Within DFT-PBEsol, trigonal LaLuO3 (P3m1) (+1.5% uniaxial strain along [11-20], other dimensions held) (remark: without LO-TO splitting) is found to have a highest phonon wavenumber at q = 0 (without LO–TO splitting) of 525 1/cm. Ga3PAs2 (Imm2) was studied in DFT-PBEsol (remark: without LO-TO splitting), where its highest phonon wavenumber at q = 0 (without LO–TO splitting) equals 354 1/cm. Within PET-OMat-S+D3(BJ) (machine-learned potential), hexagonal ordered InSe0.5S0.5 (P-6m2) (remark: without LO-TO splitting) is found to have a highest phonon wavenumber at q = 0 (without LO–TO splitting) of 271 1/cm. 1T-SnSe2 (P-3m1) (+4.5% shear strain between [1-100] and [11-20]) was studied in PBE+D3(BJ) (remark: without LO-TO splitting), where its highest phonon wavenumber at q = 0 (without LO–TO splitting) equals 241 1/cm. Within DFT-r2SCAN, In2PSb (P-4m2) (remark: without LO-TO splitting) is found to have a highest phonon wavenumber at q = 0 (without LO–TO splitting) of 280 1/cm. Within MACE-MPA-0 (machine-learned potential), orthorhombic NbZrGe2Si8 (Amm2) (remark: without LO-TO splitting) is found to have a highest phonon wavenumber at q = 0 (without LO–TO splitting) of 335 1/cm. 3R β-In2Se3 was studied in PBE+D3 (remark: without LO-TO splitting), where its highest phonon wavenumber at q = 0 (without LO–TO splitting) equals 197 1/cm. In experiments on In2Se3 (3-layer polytype, R3m), the highest zone-centre phonon is 247.5 cm⁻¹ (powder, Raman). Within DFT-PBEsol, trigonal NiZnGa2 (P-3m1) (at 6 GPa) (remark: without LO-TO splitting) is found to have a highest phonon wavenumber at q = 0 (without LO–TO splitting) of 304 1/cm. Within SevenNet-0 (machine-learned potential), cubic Hg3Bi2 (Pn-3m) (remark: without LO-TO splitting) is found to have a highest phonon wavenumber at q = 0 (without LO–TO splitting) of 64 1/cm. Within PET-OMAD-S (machine-learned potential), monoclinic B5AlN3Sb3 (Pm) (remark: without LO-TO splitting) is found to have a highest phonon wavenumber at q = 0 (without LO–TO splitting) of 1277 1/cm. hexagonal Sc3V3N8 (P-6) was studied in PET-OMat-S (machine-learned potential) (remark: without LO-TO splitting), where its highest phonon wavenumber at q = 0 (without LO–TO splitting) equals 940 1/cm. Within MACE-MPA-0 (machine-learned potential), Ru2Ni (P4/nmm) (remark: without LO-TO splitting) is found to have a highest phonon wavenumber at q = 0 (without LO–TO splitting) of 233 1/cm. rhombohedral Sb2FeGaO6 (R3) was studied in PET-OMat-S (machine-learned potential) (remark: without LO-TO splitting), where its highest phonon wavenumber at q = 0 (without LO–TO splitting) equals 674 1/cm. tetragonal TiFeCoNi (P4mm) was studied in SevenNet-0 (machine-learned potential) (remark: without LO-TO splitting), where its highest phonon wavenumber at q = 0 (without LO–TO splitting) equals 261 1/cm. cuprite (Cu2O) was studied in DFT-r2SCAN (remark: without LO-TO splitting), where its highest phonon wavenumber at q = 0 (without LO–TO splitting) equals 654 1/cm. In experiments on it, the highest zone-centre phonon is 605 cm⁻¹ (cuprite, single crystal, infrared reflectance with Kramers-Kronig transformation). Within MACE-MPA-0+D3(BJ) (machine-learned potential), MgSiSb2O8 (Amm2) (remark: without LO-TO splitting) is found to have a highest phonon wavenumber at q = 0 (without LO–TO splitting) of 886 1/cm. LiBe2BO3F2 (R32) was studied in DFT-PBEsol (remark: without LO-TO splitting), where its highest phonon wavenumber at q = 0 (without LO–TO splitting) equals 1297 1/cm. Within EAM (force field), tetragonal CoPtNi6 (P4/mmm) (remark: without LO-TO splitting) is found to have a highest phonon wavenumber at q = 0 (without LO–TO splitting) of 308 1/cm. Within revPBE, a two-dimensional structure of GeBr2 (remark: without LO-TO splitting) is found to have a highest phonon wavenumber at q = 0 (without LO–TO splitting) of 196 1/cm. Y2Ni2SiTe (R3m) was studied in PET-OMat-S (machine-learned potential) (remark: without LO-TO splitting), where its highest phonon wavenumber at q = 0 (without LO–TO splitting) equals 271 1/cm. Within GFN1-xTB (tight binding), trigonal PtS2 (P-3m1) (-1% biaxial strain in the (0001) plane) (remark: without LO-TO splitting) is found to have a highest phonon wavenumber at q = 0 (without LO–TO splitting) of 249 1/cm. Measurements on PtS2 (P-3m1) find a highest zone-centre phonon of 343 cm⁻¹ (film, Raman). monoclinic ordered Ge0.125Si0.875 (Cm) (at 1 GPa) was studied in GFN1-xTB (tight binding) (remark: without LO-TO splitting), where its highest phonon wavenumber at q = 0 (without LO–TO splitting) equals 452 1/cm. tetragonal Pb2TaSnO6 (P4/mmm) was studied in SevenNet-0 (machine-learned potential) (remark: without LO-TO splitting), where its highest phonon wavenumber at q = 0 (without LO–TO splitting) equals 617 1/cm. Within MACE-MPA-0 (machine-learned potential), MoSnSi (P3212) (-2% biaxial strain in the (0001) plane) (remark: without LO-TO splitting) is found to have a highest phonon wavenumber at q = 0 (without LO–TO splitting) of 271 1/cm. trigonal HfW2Mo3C6 (P3m1) was studied in MACE-MPA-0 (machine-learned potential) (remark: without LO-TO splitting), where its highest phonon wavenumber at q = 0 (without LO–TO splitting) equals 650 1/cm. Within SevenNet-l3i5 (machine-learned potential), CoAgP4 (P21/c) (remark: without LO-TO splitting) is found to have a highest phonon wavenumber at q = 0 (without LO–TO splitting) of 481 1/cm. Within DFT-PBE, cubic LiCaAgAl (F-43m) (at 2.5 GPa) (remark: without LO-TO splitting) is found to have a highest phonon wavenumber at q = 0 (without LO–TO splitting) of 330 1/cm. Within MACE-MPA-0 (machine-learned potential), trigonal Ag2ZnSnO4 (P-3m1) (remark: without LO-TO splitting) is found to have a highest phonon wavenumber at q = 0 (without LO–TO splitting) of 537 1/cm. Within DFT-PBEsol, cubic AlN (F-43m) (remark: without LO-TO splitting) is found to have a highest phonon wavenumber at q = 0 (without LO–TO splitting) of 652 1/cm. Measurements on AlN (F-43m) find a highest zone-centre phonon of 646 cm⁻¹ (film, infrared spectroscopic ellipsometry). orthorhombic CoCu (Cmme) was studied in EAM (force field) (remark: without LO-TO splitting), where its highest phonon wavenumber at q = 0 (without LO–TO splitting) equals 293 1/cm. tetragonal RhNiAl2 (P4/mmm) (-3.6% biaxial strain in the (001) plane) was studied in DFT-PBEsol (remark: without LO-TO splitting), where its highest phonon wavenumber at q = 0 (without LO–TO splitting) equals 378 1/cm. Within DFT (LDA), trigonal GeSSe (P3m1) (remark: without LO-TO splitting) is found to have a highest phonon wavenumber at q = 0 (without LO–TO splitting) of 356 1/cm.